Computed values

compound; symmetry; case; theory; remark; result; measured
Mo3Nb5; P4/mmm; -; PET-OMat-S (machine-learned potential); -; "elastic constant C44 29.63 GPa; maximum zone-centre phonon frequency ω_max of the modelled cell 246.4 cm-1; isotropic Poisson ratio (VRH) 0.393; isotropic aggregate V_P 5.347 km s⁻¹; transverse wave speed c_T in a polycrystalline solid 2.243 km s⁻¹; Debye temperature derived from elastic moduli 292.3 K"; -
Ca6SnSiO2; P4/mmm; +2.4% biaxial strain in the (110) plane; PBEsol+D3; -; calculated energy gap 0.00 eV; -
Hf2VSeS5; Cm; -; TM; -; "DOS near E_F (about ±0.2 eV) 0.349 states/eV per atom; near-E_F spin polarization 92.29 %; maximum local spin moment 1.170 Bohr magnetons"; -
TaPbNO2; P4mm; same cell size and shape as CaTaNO2; SCAN; doubtful; effective mass of electrons 0.60 m_e; -
Sc3CuO; Cmcm; at 4.5 GPa; SOGGA; -; DOS near E_F (about ±0.2 eV) 0.857 states/eV per atom; -
Gd6CoTe2; P-62m; -2% uniaxial strain along [0001]; DFT (PBEsol); -; V/N 25.5 Å³ per atom; -
ScHOSe; P21/m; -; SevenNet-0 (machine-learned potential); -; min. optical phonon freq. at Γ (imag. as negative) 90.97 cm-1; -
CrAgLiO4; I-4; -; DFT (PBEsol); doubtful; directionally averaged hole effective mass (harmonic mean) 7.086 m_e; -
BaSrHf2O6; Fm-3m; -; hybrid DFT (HSE06); -; enthalpy of formation -3.44 eV atom⁻¹; -
SrPb2Te3; P-3m1; -; DFT (r2SCAN); -; incompressibility 40 GPa; -
Al3MoTi4; P4/mmm; -; DFT (r2SCAN); -; calculated energy gap 0.00 eV; -
PdRb2F3I; Amm2; -; DFT (PBEsol); -; enthalpy of formation -1.89 eV atom⁻¹; -
MnMoIr6; P-6m2; spins parallel; DFT (r2SCAN); -; calculated energy gap 0.00 eV; -
MnS2; P63mc; ε_biax = -3.6% in the (0001) plane, all other strains zero; rev-vdW-DF2; -; calculated energy gap 0.00 eV; unstrained MnS2 (Pa-3): band gap 2.0 eV (approximate value quoted from Zhou et al.)
NbTaPtTe6; Cm; -; TM; -; DOS near E_F (about ±0.2 eV) 0.263 states/eV per atom; -
Ni3PdFeCo3; P4mm; -; MACE-MPA-0 (machine-learned potential); -; V/N 11.7 Å³ per atom; -
Ca2LiIn3Al4; P-4m2; -; DFT (r2SCAN); -; "theoretical density 3.867 g cm⁻³; ⟨d_NN⟩ 2.837 Å; cell parameter a 4.403 Å; lattice constant c 11.95 Å; mean first-shell distance ⟨R⟩ for the In site 2.751 Å"; -
AgC4N3; Ima2; +0.8% biaxial strain parallel to (010); r²SCAN+D3(BJ); -; "longest Ag bond length in the first coordination shell 2.234 Å; ε_zz (z normal to the (010) plane) -1.617 %"; -
CsICl6; R-3; -1.5% biaxial strain parallel to (0001); DFT (r2SCAN); -; "directionally averaged hole effective mass (harmonic mean) 2.372 m_e; 50th-percentile optical transition energy 4.896 eV; E(ε) − E(0) 1.557 meV per atom; mean in-plane stress σ_∥ (positive = tensile) -0.388 GPa"; -
C6F4I2; P21/c; +2% biaxial strain in the (001) plane, other dimensions held; rVV10; -; calculated energy gap 2.55 eV; -
C8H8BrNO2; P21; at 2 GPa; r²SCAN+D3(BJ); -; "cell parameter a 3.621 Å; lattice parameter b 8.966 Å; lattice constant c 11.44 Å; theoretical density 2.087 g cm⁻³; ⟨d_NN⟩ 1.183 Å; shortest N nearest-neighbour distance 1.007 Å"; C8H8BrNO2 (P21): a = 3.985, b = 9.108, c = 12.141 Å (single crystal, 296 K, single-crystal X-ray diffraction, on the paper's own axes)
6R-TaSe2; -; at 4.5 gigapascals; r²SCAN+D3(BJ); -; dilatation ΔV/V -7.776 %; -
AuPd3; Cmmm; -; MS0; -; V/N 15.1 Å³ per atom; -
Zn5Be2S7; R3m; +3% biaxial strain parallel to (0001); DFT (r2SCAN); -; V/N 18.9 Å³ per atom; -
Sn2Mg2P3As; C2; -; hybrid DFT (HSE06); -; calculated energy gap 1.89 eV; -
C12H12N2Te2; P-1; +3% uniaxial strain parallel to [001]; r²SCAN+D3(BJ); -; "directionally averaged hole effective mass (harmonic mean) 1.384 m_e; E(ε) − E(0) 0.279 meV per atom; longitudinal stress in uniaxial tension (+) or compression (−) 0.286 GPa"; -
PdNiSe2; Pnnm; -; MS-B86bl; -; V/N 16.8 Å³ per atom; -
EuF3; P63/m; -; N12; -; "DOS near E_F (about ±0.2 eV) 1.926 states/eV per atom; near-E_F spin polarization 100 %; maximum local spin moment 5.958 Bohr magnetons"; -
IrMo4Ti5; P4/mmm; -; HISS; -; V/N 15.3 Å³ per atom; -
Al2CaSb; P4/mmm; -; r²SCAN+SOC; -; V/N 22.5 Å³ per atom; -
GaCoRuNb; F-43m; -; WC; -; calculated energy gap 0.00 eV; -
Zr3MnO8; R-3m; same cell size and shape as MnRh3O8; hybrid DFT (HSE06); -; "strong optical absorption onset E_onset at 10 μm⁻¹ 4.585 eV; R(589 nm) 15.11 %; refractive index at a wavelength of 589 nm 2.272; optical extinction coefficient at a wavelength of 589 nm 0.000; refractive index at a wavelength of 193 nm 2.732; optical extinction coefficient at a wavelength of 193 nm 0.939"; -